Calculated properties

| compound | space group | case | theory | remark | result | lab value |
|---|---|---|---|---|---|---|
| FeB-type manganese monoboride | - | (001) face, 4.1 Å film | MACE-MPA-0 (machine-learned potential) | - | surface energy 2.95 J m-2 | - |
| MnP-type palladium monosilicide | - | (100) face, 13.9 Å film | DFT-r2SCAN | - | work function φ 4.97 eV | - |
| PdFe3 | Fm-3m | (110) surface, 8.3 Å film | DFT-PBE | - | density of states within about 0.2 eV of the Fermi energy 0.895 states/eV per atom; spin polarization P close to the Fermi level -65.91 %; maximum local spin moment 2.998 μ_B | - |
| CoLiF4 | P21/c, no. 14 | neutral Co vacancy defect, 36-atom cell | DFT-PBE | not the ground state | maximum local spin moment 1.864 μ_B | - |
| CrSiTe3 | R-3 | sheet, 2 layers | HSEsol | - | total magnetic moment per atom 0.60 μ_B/atom | - |
| Zn2SeTe | P-4m2, no. 115 | neutral Te-on-Se antisite, 32-atom cell, from the pure elements | DFT-PBEsol | - | E_form 0.49 eV | - |
| GeSb2Se2Te2 | R3m, no. 160 | - | r²SCAN+rVV10 | - | average volume per atom 28.5 Å^3/atom | - |
| ZnNi2O4 | Fd-3m | - | WC | - | total magnetic moment per atom 0.28 μ_B/atom | - |
| AlFe2B2 MAB phase | - | (100) face, 4.3 Å film | DFT-PBEsol | - | total magnetic moment per atom 0.49 μ_B/atom | - |
| Pt2GeSi | P21/m, no. 11 | - | revPBE | doubtful: it includes the strain energy of another functional's geometry | E_f -0.52 eV/atom | - |
| beta-indium(II) selenide | - | freestanding sheet, 2 layers | PBE+D3(BJ) | - | ionization potential 5.66 eV | - |
| Mo3CP2 | R32, no. 155 | (10-10) face, 7.8 Å film | DFT-PBEsol | - | computed band gap 0.00 eV | - |
| Sn3Ge2SiN8 | Pm, no. 6 | - | revPBE+D3(BJ) | - | computed widest DOS gap near the Fermi level E_F 1.110 eV; computed E_gap (HOMO-LUMO) 1.110 eV | - |
| monoclinic gallium monotelluride | C2/m, no. 12 | - | r²SCAN+D3(BJ) | - | computed E_g (direct) 1.151 eV | band gap = 1.65 eV (room-temperature photoluminescence peak) |
| BeZnSi2C2S2 | - | sheet | vdW-DF-cx | doubtful | work function φ 4.27 eV | - |
| 6R-tantalum disulphide | R3m, no. 160 | freestanding sheet, 2 layers | PBE+D3(BJ) | - | cleaving energy 0.66 J m-2 | - |
| Al2GaInN4 | I-4, no. 82 | neutral Ga vacancy defect, 40-atom cell | HSE06+D3(BJ) | - | computed widest DOS gap near the Fermi level E_F 1.215 eV; computed E_gap (HOMO-LUMO) 0.775 eV; total spin moment per cell 3 μ_B; maximum local spin moment 0.490 μ_B | - |
| BiSbTe3 | - | freestanding sheet | DFT-r2SCAN | - | ionization potential 5.26 eV | - |
| WHfO4 | P-1, no. 2 | (100) face, 5.0 Å film | DFT-r2SCAN | doubtful: it includes the strain energy of another functional's geometry | surface energy 2.01 J m-2 | - |
| Al2SbP | R3m, no. 160 | (11-20) face, 4.1 Å film | DFT-PBEsol | - | ionization potential 5.58 eV | - |
| Mo4S7Se | P3m1, no. 156 | neutral Se vacancy defect, 48-atom cell, from the pure elements | DFT-r2SCAN | doubtful: it includes the strain energy of another functional's geometry | E_form 2.31 eV | - |
| SnNaP | P63mc, no. 186 | (11-20) face, 9.8 Å film | DFT-PBE | - | surface energy 0.60 J m-2 | - |
| MoWSe2Te2 | P3m1, no. 156 | - | r²SCAN+rVV10 | - | computed widest DOS gap near the Fermi level E_F 0.807 eV; computed E_gap (HOMO-LUMO) 0.807 eV | - |
| NbTaLi2O6 | Amm2, no. 38 | - | DFT-PBEsol | - | computed E_g (direct) 3.457 eV | - |
| Nb2Ta2AsP3 | C2, no. 5 | - | DFT-r2SCAN | - | density of states within about 0.4 eV of the Fermi energy 0.182 states/eV per atom | - |
| Cd2BaP2 | P-3m1, no. 164 | (11-20) face, 4.5 Å film | DFT-PBEsol | - | electron affinity (EA) 2.93 eV | - |
| hafnium(IV) telluride | P-3m1, no. 164 | neutral Te self-interstitial, 27-atom cell | r²SCAN+rVV10 | - | density of states within about 0.4 eV of the Fermi energy 0.314 states/eV per atom | - |
| lithium bismuthate | R-3c, no. 167 | (11-20) face, 10.9 Å film | PET-MAD-S 1.6 (machine-learned potential) | - | surface energy 1.20 J m-2 | - |
| chalcopyrite AgInSe2 | I-42d | (110) surface, 6.6 Å film | DFT-r2SCAN | - | electron affinity (EA) 4.15 eV | - |
| Al4Ga4N4AsP3 | R3m, no. 160 | - | MACE-MPA-0 (machine-learned potential) | - | C44 36.86 GPa; highest phonon frequency at q = 0 for the cell used in the calculation 601.3 cm^-1; GaAlNP–GaAlNAs mixing energy (R3m endmembers as reference) 3.645 meV per atom | - |
| ScGa2Al3N6 | C2/m | (010) surface, 13.4 Å film | DFT-PBE | - | electron affinity (EA) 4.46 eV | - |
| perovskite BaZrS3 | Pnma | - | DFT-PBE | - | average volume per atom 25.3 Å^3/atom | - |